Crystal; Symmetry; Functional; Remark; Result; experimental value
LiCo2F6; P312; r2SCAN+U; -; calculated band gap 0.98 eV; -
europium oxyfluoride (EuOF); P4/nmm; HSE; -; calculated least direct gap 3.04 eV; -
Cu2B2O5; P-1; r²SCAN; -; energy of formation -1.70 eV per atom; -
barium metatantalate (BaTa2O6); P63/mcm; GGA-PBE; -; "density 6.87 g/cm³; energy above competing phases -56 meV/atom; cohesive energy 7.12 eV/atom"; BaTa2O6 (hexagonal, P6/mmm): density = 7.65 g/cm³ (experimental density)
yttrium monoxide (YO); R-3m; GGA-PBE; -; net moment 0.00 μB per atom; -
La2Al3I12Br3; R-3c; HSE; -; calculated least direct gap 3.93 eV; -
orthorhombic yttrium orthoaluminate; -; r2SCAN+rVV10; -; volume 10.1 Å³ per atom; YAlO3 (P63/mmc): volume = 12.34 Å³/atom (diffraction)
RuP2O7; P21; r²SCAN; -; "density 3.58 g/cm³; cohesive energy 5.22 eV/atom"; -
RbCaBr3; Pnma; GGA-PBE; -; volume 36.3 Å³ per atom; -
Ca2RhH5; P4/nmm; r²SCAN; -; net moment 0.00 μB per atom; -
AgCd; Immm; r²SCAN; -; "density 9.40 g/cm³; energy above competing phases 77 meV/atom; cohesive energy 1.96 eV/atom; states at Fermi level 0.28 per eV per atom"; -
cubic perovskite TlNiF3; Pm-3m; r2SCAN+U fit to orders; -; "magnon bandwidth by the fit to orders 57 meV; Curie-Weiss temperature by the fit to orders -241 K; magnon speed by the fit to orders 20.6 km/s; mean-field Néel temperature by the fit to orders 224 K"; -
CsRbSe; P4/nmm; GGA-PBE; -; calculated least direct gap 1.81 eV; -
Al3SbSe4; C2/m; r2SCAN+rVV10; -; volume 27.2 Å³ per atom; -
Li3Ho3Bi4; I-43d; GGA-PBE; 4f moments left out; net moment 0.00 μB per atom; -
CH3O2N3S; P-1; r2SCAN+D4; -; energy of formation -0.20 eV per atom; -